{"formula": "Fe3O4", "sg": "Imma", "experiment": "Fe3O4 (Fd-3m): volume = 10.56 Å³/atom (diffraction)", "xc": "r2SCAN+U", "V/N [Å³/atom]": 10.7}
{"formula": "MnAsSe4", "sg": "C2/m", "xc": "r2SCAN+rVV10", "V/N [Å³/atom]": 22.2}
{"formula": "AgAlTeS", "sg": "I212121", "xc": "r2SCAN+rVV10", "V/N [Å³/atom]": 25.2}
{"formula": "Na6PbO5", "sg": "I4mm", "experiment": "volume = 13.72 Å³/atom (diffraction)", "xc": "r2SCAN meta-GGA", "V/N [Å³/atom]": 13.7}
{"formula": "Sc2HfN2", "sg": "R-3m", "xc": "r2SCAN meta-GGA", "V/N [Å³/atom]": 14.2}
{"formula": "CoSeO4·H2O", "sg": "C2/c", "xc": "r2SCAN+U", "V/N [Å³/atom]": 10.7}
{"formula": "ZrP2Se6", "sg": "R3", "xc": "r2SCAN+rVV10", "V/N [Å³/atom]": 27.1}
{"formula": "Mg2CdTe3", "sg": "Cc", "xc": "r2SCAN+rVV10", "V/N [Å³/atom]": 33.8}
{"formula": "PrOBr", "sg": "P4/nmm", "experiment": "volume = 20.59 Å³/atom (293 K, diffraction)", "xc": "r2SCAN+rVV10", "V/N [Å³/atom]": 20.7}
{"formula": "rhodonite (CaMn4Si5O15)", "experiment": "volume = 11.68 Å³/atom (diffraction)", "xc": "r2SCAN+U", "V/N [Å³/atom]": 11.8}
{"formula": "YScGe2O7", "sg": "C2", "xc": "r2SCAN meta-GGA", "V/N [Å³/atom]": 13.1}
{"formula": "Ba8Bi4H2O", "sg": "I4/mmm", "xc": "r2SCAN+rVV10", "V/N [Å³/atom]": 34.8}
{"formula": "Bi2OS2", "sg": "C2/m", "xc": "r2SCAN+rVV10", "V/N [Å³/atom]": 23.3}
{"formula": "orthorhombic perovskite KNbO3", "experiment": "volume = 12.94 Å³/atom (diffraction)", "xc": "r2SCAN meta-GGA", "V/N [Å³/atom]": 13.0}
{"formula": "Co4MnSe8", "sg": "F-43m", "xc": "r2SCAN meta-GGA", "V/N [Å³/atom]": 19.4}
{"formula": "CaMoF6", "sg": "R-3", "xc": "r2SCAN+U", "V/N [Å³/atom]": 16.3}
{"formula": "Ru(SO4)2", "sg": "C2/m", "xc": "r2SCAN+rVV10", "V/N [Å³/atom]": 12.7}
{"formula": "CaMg(PO4)F", "sg": "C2/c", "xc": "r2SCAN meta-GGA", "V/N [Å³/atom]": 11.4}
{"formula": "Ca2Al2O5", "sg": "Fmmm", "xc": "r2SCAN meta-GGA", "V/N [Å³/atom]": 11.4}
{"formula": "BaIn2Te4", "sg": "Cccm", "xc": "r2SCAN+rVV10", "V/N [Å³/atom]": 37.8}
{"formula": "AgHf2(PO4)3", "sg": "R-3c", "xc": "r2SCAN meta-GGA", "V/N [Å³/atom]": 14.2}
{"formula": "Cd4SeS3", "sg": "Pmn21", "xc": "r2SCAN+rVV10", "V/N [Å³/atom]": 25.8}
{"formula": "Sr3Y(BO3)3", "sg": "R-3", "xc": "r2SCAN meta-GGA", "V/N [Å³/atom]": 13.0}
{"formula": "CaCu2Al2", "sg": "I4/mmm", "xc": "r2SCAN meta-GGA", "V/N [Å³/atom]": 17.8}